ZrTiSi (P-62m)
functional: r²SCAN
phonon-limited resistivity at 300 K: 35.9 μΩ cm

tetragonal Ta2Ru (P4/mmm, No. 123)
functional: r²SCAN
phonon-limited resistivity at 300 K: 50.6 μΩ cm

hexagonal Pt2Te (P6_3/mmc, No. 194)
functional: GGA-PBEsol
phonon-limited resistivity at 300 K: 13.9 μΩ cm

orthorhombic TaZr3C2N2 (Cmmm, No. 65)
functional: GGA-PBEsol
phonon-limited resistivity at 300 K: 15.9 μΩ cm

tetragonal TiMoSb (I4mm, No. 107)
functional: GGA-PBEsol
phonon-limited resistivity at 300 K: 48.3 μΩ cm

tetragonal ordered RuGa0.5Al0.5 (P4/mmm, No. 123)
functional: GGA-PBEsol
phonon-limited resistivity at 300 K: 8.4 μΩ cm

Pt (Fm-3m), +1.5% biaxial strain in the (111) plane
functional: GGA-PBEsol
phonon-limited resistivity at 300 K: 8.1 μΩ cm
experiment: unstrained Pt (Fm-3m): resistivity 10.5 μΩ cm (polycrystal, 293 K, handbook value)

tetragonal Ca2LaSc (P4mm, No. 99), same cell size and shape as Ca2LaY
functional: r²SCAN
remark: doubtful
phonon-limited resistivity at 300 K: 124.6 μΩ cm

orthorhombic TiTaW6 (Amm2, No. 38)
functional: GGA-PBEsol
phonon-limited resistivity at 300 K: 5.1 μΩ cm

Sr5Mg (R32)
functional: GGA-PBEsol
remark: doubtful
phonon-limited resistivity at 300 K: 108.3 μΩ cm

AuInSb (P4/nmm)
functional: GGA-PBEsol
phonon-limited resistivity at 300 K: 14.4 μΩ cm

1T-NiTe2 (P-3m1)
functional: r²SCAN
phonon-limited resistivity at 300 K: 25.6 μΩ cm

tetragonal Ti2InZn (P4/mmm, No. 123)
functional: r²SCAN
phonon-limited resistivity at 300 K: 45.4 μΩ cm

Ba2CuAg (R3m)
functional: r²SCAN
phonon-limited resistivity at 300 K: 29.4 μΩ cm

tetragonal SrPdRhGe2 (I-4m2, No. 119)
functional: GGA-PBEsol
phonon-limited resistivity at 300 K: 29.2 μΩ cm

rhombohedral Ti2PtN (R-3m, No. 166), same cell size and shape as Ti2RhN
functional: GGA-PBEsol
phonon-limited resistivity at 300 K: 22.4 μΩ cm

tetragonal TiMo2Al2 (P4/mbm, No. 127)
functional: GGA-PBEsol
phonon-limited resistivity at 300 K: 70.9 μΩ cm

RhPt2Si (C2/m)
functional: GGA-PBEsol
phonon-limited resistivity at 300 K: 38.5 μΩ cm

Ti2W2C3 (I4/mmm)
functional: GGA-PBEsol
phonon-limited resistivity at 300 K: 33.8 μΩ cm

orthorhombic LiZr3 (Pmmn, No. 59)
functional: r²SCAN
remark: doubtful
phonon-limited resistivity at 300 K: 143.1 μΩ cm

CsCl-type PdAl
functional: r²SCAN
phonon-limited resistivity at 300 K: 7.3 μΩ cm

Ti2MoAlC2 (P3m1)
functional: GGA-PBEsol
phonon-limited resistivity at 300 K: 40.3 μΩ cm

orthorhombic AgCuZn2 (Pmmn, No. 59), same cell size and shape as PdCuZn2
functional: r²SCAN
phonon-limited resistivity at 300 K: 4.5 μΩ cm

monoclinic Ta2Ru2NiCo3 (C2/m, No. 12)
functional: r²SCAN
phonon-limited resistivity at 300 K: 19.3 μΩ cm